Calculated properties

PBEsol run on aluminum antimonide (AlSb) (F-43m) finished: lattice constant a = 6.155 Å, density = 4.236 g/cm³, mean distance to the nearest neighbour = 2.665 Å, shortest distance between two atoms = 2.665 Å; vs measured: a = 6.135 Å (zinc blende), density 4.22 g/cm³ (zincblende)
non-SCC DFTB+LJ (tight binding) run on 3R-molybdenum disulfide finished: hole mass (harmonic mean over directions) = 0.687 m_e; vs measured: MoS2 (2H, P63/mmc): hole mass 0.8 m_e (in the basal plane, 20 K, ARPES)
vdW-DF2 run on Ga4Se3S (P3m1), iron on the gallium site (site 6 of 8), 1 out of 24 finished: computed gap between filled and empty levels = 0.000 eV
PBEsol run on Nb2TaV3C6 (P-6) finished: density of states within about 0.4 eV of the Fermi level = 0.525 states/eV per atom, energy of mixing from VTaC2 and VNbC2 in the P-6 structure = 0.832 meV/atom
r2SCAN run on TaNb2N3 (P-6m2), neutral N interstitial, 24-atom cell (remark: doubtful) finished: density of states within about 0.4 eV of the Fermi level = 0.194 states/eV per atom
r²SCAN+D3(BJ) run on SnPt2Se6 (P-3m1) finished: lattice constant a = 3.758 Å, lattice constant c = 16.75 Å
HSE06@PBE run on monoclinic HfO2 (P21/c), (010) surface, 5.2 Å film finished: electron affinity = 1.6 eV; vs measured: HfO2 (phase not stated): electron affinity 2.7 eV
MACE-MPA-0 (machine-learned potential) run on TiGeO4 (100) surface (Pmn21), t_film = 4.4 Å finished: surface energy = 1.6 J/m²
PBEsol run on rhombohedral boron carbide, gallium on the carbon site (2-fold site), 1 out of 12 (remark: doubtful) finished: computed widest gap near the Fermi level = 0.287 eV; vs measured: undoped B4C (R-3m): band gap 2.09 eV (boron carbide, exact stoichiometry not stated; later revised value)
PW91 run on TiHfSi2 (110) surface (P21/m), t_film = 15.1 Å (remark: doubtful: it includes the strain energy of another functional's geometry) finished: surface energy = 2.1 J/m²
MACE-MPA-0 (machine-learned potential) run on C15 Ir2Sr, copper on the iridium site, 1 out of 16 finished: substitution energy = -0.1 eV
MACE-MPA-0+D3(BJ) (machine-learned potential) run on M-yttrium tantalate finished: volume = 12 Å³ per atom; vs measured: YTaO4 (P2/c): volume 12.21 Å³/atom (diffraction)
PBE+D3(BJ) run on Mo2ReS6 (Cm), sheet, 1 layer finished: work function = 4.2 eV
LDA run on cubic antiperovskite potassium auride oxide, fluorine on the oxygen site, 1 out of 7 (remark: doubtful: it includes the strain energy of another functional's geometry) finished: substitution energy = -2.5 eV
PBE+D4 run on hexagonal cadmium selenide, phosphorus on the selenium site, 1 out of 18 (remark: doubtful) finished: net spin moment of the cell = 0.001 μB, largest spin moment on one atom = 0.000 μB
r2SCAN run on In4PAsSb2 (I-4), Se substituting for Sb (site 1 of 2), 1 in 8 finished: lattice constant a = 6.337 Å, lattice constant c = 12.32 Å, mean distance from the doped site to its 4 nearest neighbours = 2.809 Å, change in volume per atom = 0.096 %
PBE run on Mg2CaLi (P4/mmm) finished: lattice constant a = 3.614 Å, lattice constant c = 7.909 Å, density = 1.537 g/cm³, mean distance to the nearest neighbour = 3.131 Å, shortest distance between two atoms = 3.018 Å
PET-OMAD-S (machine-learned potential) run on tin monosulfide (SnS) (Pnma) finished: volume = 23 Å³ per atom; vs measured: volume 24.54 Å³/atom (diffraction)
r²SCAN+rVV10 run on Ge2SeTe (P21/m), two-dimensional (2D) nanosheet, number of layers: 2 (remark: doubtful: the cells may differ in a second way, such as a distortion that only some of them made, so their differences needn't come from the stated change) finished: hole mass (harmonic mean over directions) = 0.086 m_e
PBEsol run on Ga3PAsSb (Imm2) finished: formation energy = -0.2 eV per atom
HSE06@PBE run on NaRbF2 (110) surface (P4/mmm), t_film = 5.3 Å finished: electron affinity = 0.8 eV
PBEsol run on NiCo2Si6 (I4/mmm) finished: density of states within about 0.2 eV of the Fermi level = 0.240 states/eV per atom
PBE+D3(BJ) run on Zn2CdHgS4 (P3m1), copper on the zinc site (site 2 of 2), 1 out of 8 finished: computed widest gap near the Fermi level = 0.760 eV, computed gap between filled and empty levels = 0.000 eV
LDA run on nickel monoaluminide (NiAl) (R-3m), tin on the aluminum site, 1 out of 16 (remark: doubtful: it includes the strain energy of another functional's geometry) finished: substitution energy = 1.6 eV
PBE run on TlCu2LaBa2O7 (Pmm2), neutral oxygen vacancy defect (site 1 of 4), 26-atom supercell, referenced to the pure elements (remark: doubtful: it includes the strain energy of another functional's geometry) finished: formation energy = 2.6 eV
PBEsol+D3(BJ) run on Mg3Zn2O5 (Immm), (001) surface, 22.5 Å film (remark: doubtful: it includes the strain energy of another functional's geometry) finished: surface energy = 2.7 J/m²
SevenNet-l3i5 (machine-learned potential) run on Sn2CuAu (Pnnm) finished: formation energy = -0.1 eV per atom
PBE run on WSSe (P-3m1), two-dimensional (2D) nanosheet, number of layers: 4 finished: electron affinity = 3.5 eV
PBE run on PbHfGeSiO8 (P-1) finished: hole mass (harmonic mean over directions) = 1.824 m_e, highest zone-centre vibration of the computed cell = 779.9 cm⁻¹, energy of mixing from Hf2GeSiO8 and Pb2GeSiO8 in the C2/m structure = 6.274 meV/atom
HSE06@PBE run on ZnCd3Se4 (010) surface (Cm), t_film = 6.3 Å finished: computed band gap = 2.7 eV
PBE run on MgCdZn2O4 (P3m1), neutral O vacancy (site 3 of 8), 48-atom cell, from the pure elements finished: formation energy = 3.8 eV
r2SCAN run on Al2Cu (P-3m1) finished: lattice constant a = 2.820 Å, lattice constant c = 6.203 Å